At the DFT-r2SCAN level, Sc2Rh4GaSn [R-3m] shows a cell volume per atom of 15.6 A^3/atom.
According to DFT-r2SCAN, Al1 Cu1 Ti1 [P-62m, no. 189] has a cell volume per atom of 14.4 A^3/atom.
At the DFT-r2SCAN level, Co12 Ho2 P7 [P-6, no. 174] shows a cell volume per atom of 11.7 A^3/atom.
At the r2SCAN+rVV10 level, Rb2KLuI6 [Fm-3m] shows a cell volume per atom of 47.5 A^3/atom.
At the r2SCAN+rVV10 level, Ba2 Mn1 Te3 [Cmcm, no. 63] shows a cell volume per atom of 38.2 A^3/atom. Experimentally, Ba2 Mn1 Te3 (Pnma) has a volume of 36.36 Å³/atom (diffraction).
According to DFT-r2SCAN, Au6 Ba1 Ca5 [P2/m, no. 10] has a cell volume per atom of 24.8 A^3/atom.
At the r2SCAN+rVV10 level, Li3La2PaSe6 [C2/m] shows a cell volume per atom of 24.8 A^3/atom.
According to DFT-r2SCAN, O10 Os2 Pr3 [C2/m, no. 12] has a cell volume per atom of 12.9 A^3/atom.
At the DFT-r2SCAN level, B2 Ni5 Zn2 [Cmce, no. 64] shows a cell volume per atom of 10.1 A^3/atom.
According to DFT-r2SCAN, Ba2ReO5 [Pnma] has a cell volume per atom of 15.2 A^3/atom. In experiments on it, the volume is 15.08 Å³/atom (diffraction).
At the DFT-r2SCAN level, YAg2BiS4 [P2/m] shows a cell volume per atom of 21.9 A^3/atom.
According to DFT-r2SCAN, Ba3Mg4Zn4 [Immm] has a cell volume per atom of 28.4 A^3/atom.
At the r2SCAN+rVV10 level, Tl2TiI2Br4 [I4/mmm] shows a cell volume per atom of 32.3 A^3/atom.
At the r2SCAN+rVV10 level, Cl3 I2 Pu2 [C2/m, no. 12] shows a cell volume per atom of 27.9 A^3/atom.
At the DFT-r2SCAN level, Fr3AmF8 [I4/mmm] shows a cell volume per atom of 23.1 A^3/atom.
At the DFT-r2SCAN level, Au1 O6 Rh1 Sr2 [C2/m, no. 12] shows a cell volume per atom of 13.8 A^3/atom.
At the DFT-r2SCAN level, P1 Pu1 Rh1 [P6<sub>3</sub>/mmc, no. 194] shows a cell volume per atom of 18.6 A^3/atom.
At the DFT-r2SCAN level, Ag1 Cs5 F6 [C2/m, no. 12] shows a cell volume per atom of 25.4 A^3/atom.
According to DFT-r2SCAN, Mn1 Ru2 Y2 [Immm, no. 71] has a cell volume per atom of 20.1 A^3/atom.
At the DFT-r2SCAN level, Ag2 Mg9 Sr1 [I4<sub>1</sub>/amd, no. 141] shows a cell volume per atom of 23.4 A^3/atom.
According to r2SCAN+rVV10, Sr3Pd3Bi4 [I-43d] has a cell volume per atom of 27.4 A^3/atom.
According to DFT-r2SCAN, Na2 O4 Rb1 Ta1 [I-42m, no. 121] has a cell volume per atom of 16.8 A^3/atom.
At the r2SCAN+U level, Am1 Co1 O3 [C2/m, no. 12] shows a cell volume per atom of 11.3 A^3/atom.
At the r2SCAN+U level, At1 Ga1 Ni1 O6 [P-31c, no. 163] shows a cell volume per atom of 11.3 A^3/atom.